Calculated properties

TiZrCN (P4/mmm) / SevenNet-0 (machine-learned potential) / cell volume per atom 11.5 A^3/atom
4H-plumbous iodide, bismuth dopant on a lead site, 1 in 8 / PET-OMat-S+D3(BJ) (machine-learned potential) / energy of substitution 1.42 eV
orthorhombic cobalt monoboride (CoB) (Cmcm, orthorhombic), (010) face, 14.3 Å film / DFT-PBE / electronic DOS in a window of about ±0.2 eV centered on the Fermi energy 0.495 states/eV per atom
orthorhombic Fe2O3Sr (Cmmm, orthorhombic), (100) face, 5.8 Å film / DFT-PBEsol / surface energy 0.92 J/m^2
trigonal Al2GaSb3 (P3m1, trigonal), (11-20) face, 8.8 Å film / DFT-PBE / ionization energy 4.75 eV
orthorhombic carborundum (SiC) (Pmma, orthorhombic), (100) face, 7.5 Å film / DFT-r2SCAN / surface energy 1.84 J/m^2 [expt.: SiC (phase not stated): mean surface energy = 2.8 J/m² (ceramic)]
MgYGa (P-62m) / PET-OMAD-S (machine-learned potential) / cell volume per atom 21.9 A^3/atom [expt.: volume = 22.47 Å³/atom (293 K, diffraction)]
monoclinic GeN4Si2 (Pm, monoclinic), carbon dopant on a nitrogen site (site 4 of 8), 1 in 16 / DFT-PBEsol / energy of substitution 3.66 eV
Br8CoZn3, nanosheet / DFT-r2SCAN (remark: doubtful: the cell and its end members may not have kept one structure) / mixing energy relative to isostructural CoBr2 and ZnBr2 sheets 0.220 meV atom⁻¹
B27 titanium monosilicide, (001) face, 9.9 Å film / DFT-PBEsol / average distance from each atom to its closest neighbor 2.448 Å / separation of the film's two opposite outermost atomic planes 9.115 Å / min. internuclear distance 2.366 Å
theta-aluminum(III) oxide, neutral aluminum vacancy (6-fold site), 30-atom cell, Al-rich / DFT (LDA) / defect formation enthalpy ΔHf 13.44 eV
ZnCd3TeSe2S (Cm) / rSCAN (remark: doubtful: it includes the strain energy of another functional's geometry) / formation energy from the elements -0.70 eV per atom
rhombohedral BiPt2SbY2 (R3m, rhombohedral) / DFT-PBE / lowest ω_opt(Γ) (< 0 if imaginary) 61.81 cm^-1
ε-FeSi-type nickel monosilicide, (001) face, 6.8 Å film / PW91 (remark: doubtful: it includes the strain energy of another functional's geometry) / surface energy 0.98 J/m^2
rhombohedral caesium manganese chloride (CsMnCl3) (R3m, rhombohedral) / DFT-PBEsol / maximum atom-resolved spin moment 4.364 μB
orthorhombic AlAs3Ga2 (Imm2, orthorhombic), (010) face, 18.3 Å film / HSE06@PBE / electron affinity χ 3.84 eV